1. ordered Sc0.5In0.5N (R-3m), -2.25% uniaxial deformation along [0001], cell otherwise fixed: SevenNet-0 (machine-learned potential) E(ε) − E(0) 5.747 meV/atom, uniaxial normal stress (compression negative) -6.781 GPa
2. Mg3Al2O6 (R3m): DFT-PBE (remark: doubtful: it includes the strain energy of another functional's geometry) formation energy per atom -2.72 eV atom⁻¹
3. fluorite-type barium chloride: DFT-PBEsol average volume per atom 32.0 Å3/atom; vs observed: volume 32.95 Å³/atom (diffraction)
4. SrTi2HfO6 (P4/mmm): TPSS density of states within about 0.2 eV of the Fermi energy 0.451 states/eV per atom
5. Mn2CoNiSb2 (R3m), biaxial ε_∥ = +1.6%, (11-20) plane: PW91 net spin moment 1.18 Bohr magnetons per atom
6. Pb2FeNbO6 (Pmm2), nonmagnetic calculation: PBE+U (remark: doubtful: it includes the strain energy of another functional's geometry) total energy with respect to the ferromagnetically initialised solution 2469 meV per Fe atom
7. ordered Na0.5Li0.5NbO3 (R3), biaxial ε_∥ = -1.5%, (11-20) plane: HSE06@PBE calculated minimum direct energy gap 5.944 eV
8. Rb2PtC2 (P-3m1): r2SCAN+rVV10 average electron effective mass 0.29 m_0
9. Hf2NbVO8 (Cmm2), ε_[100] = -2%, uniaxial: DFT-PBEsol largest atomic spin magnetic moment 1.673 μ_B, E(ε) − E(0) 6.639 meV/atom, uniaxial normal stress (compression negative) -8.807 GPa
10. ZrPt3Se5Te3 (P3m1): rev-vdW-DF2 (remark: doubtful: the average over energy may be far from the value at the Fermi level itself, and can even change the other way) density of states within about 0.4 eV of the Fermi energy 0.335 states/eV per atom
11. IrPt2PdSi4 (Pm): DFT (r2SCAN) formation energy per atom -0.70 eV atom⁻¹
12. InCuS (Cmme): DFT (LDA) formation energy per atom -0.03 eV atom⁻¹
13. TiSSe, 2D slab: DFT-PBE (remark: doubtful) electron work function 5.46 eV
14. Y2ZnO4 (R3m), -4.5% (11-20) biaxial strain, out-of-plane dimension fixed: DFT-PBE (remark: doubtful) harmonic average of the effective mass of holes over crystal directions 2.078 m_0
15. berlinite-type gallium phosphate: DFT-PBE (remark: doubtful) harmonic average of the effective mass of holes over crystal directions 6.789 m_0
16. Ge2PBr, 2D slab, -1.2% uniaxial strain along the shortest lattice vector: DFT (LDA) electron affinity χ 4.60 eV
17. PbHgSSe (P4/mmm), at the lattice parameters of PbCdSSe: WC density of states within about 0.2 eV of the Fermi energy 0.256 states/eV per atom, average v_F 6.639 10⁵ m/s
18. antiperovskite Sr3SnO (Pm-3m): DFT (r2SCAN) B_0 49 GPa
19. IrPtSi2 (Pmn21), ε_[100] = +1%, uniaxial: DFT-PBEsol calculated band gap E_g 0.00 eV
20. K2HN (R3m): DFT-PBE average volume per atom 21.6 Å3/atom
21. TiCr3O6 (R3): DFT-PBEsol lattice constant a 4.885 Å, c lattice constant 13.82 Å, ρ 5.230 g/cm³, nearest-neighbor distance averaged over all atoms 1.948 Å
22. SiTiN2 (R-3m): SevenNet-l3i5 (machine-learned potential) Voigt–Reuss–Hill shear modulus 215.9 GPa, Young's modulus (Voigt–Reuss–Hill average) 526.9 GPa, second-order elastic constant C11 584.2 GPa, second-order elastic constant C12 122.9 GPa, second-order elastic constant C13 136.8 GPa, second-order elastic constant C33 926.1 GPa
23. Li5AgCl6 (C2/m): DFT (LDA) average electron effective mass 0.53 m_0
24. ordered Ga0.5Al0.5N (P3m1), biaxial ε_∥ = -3%, (0001) plane: DFT-PBEsol total (electronic + ionic) dielectric constant 9.0
25. cubic double perovskite Ba2BiTaO6, ε_[001] = +1%, uniaxial: HSE06@PBE calculated minimum direct energy gap 3.856 eV; vs observed: Ba2BiTaO6 (R-3): band gap 3.2 eV (film, 40 nm, optical absorption)
26. ordered In0.5Al0.5N (I-42d): DFT-PBEsol average volume per atom 12.7 Å3/atom
27. Ba3Mo2O7 (I4/mmm), -1% biaxial strain in the (110) plane: DFT-PBEsol average volume per atom 14.1 Å3/atom
28. Ga4AsBi3 (Amm2): AM05 (remark: doubtful: it includes the strain energy of another functional's geometry) formation energy per atom 0.00 eV atom⁻¹
29. beta-nickel monoaluminide, ε_[110] = +1%, uniaxial: EAM (force field) E(ε) − E(0) 0.572 meV/atom, uniaxial normal stress (compression negative) 1.631 GPa
30. CaPdCoP2 (I-4m2): DFT (r2SCAN) (remark: doubtful: it includes the strain energy of another functional's geometry) formation energy per atom -0.83 eV atom⁻¹
31. YCo2Si2 (I4/mmm), at the lattice parameters of YCo2Ge2: DFT-PBE density of states within about 0.2 eV of the Fermi energy 0.641 states/eV per atom
32. LaYAl2O6 (R32), biaxial ε_∥ = +1.2%, (0001) plane: DFT-PBEsol calculated minimum direct energy gap 4.530 eV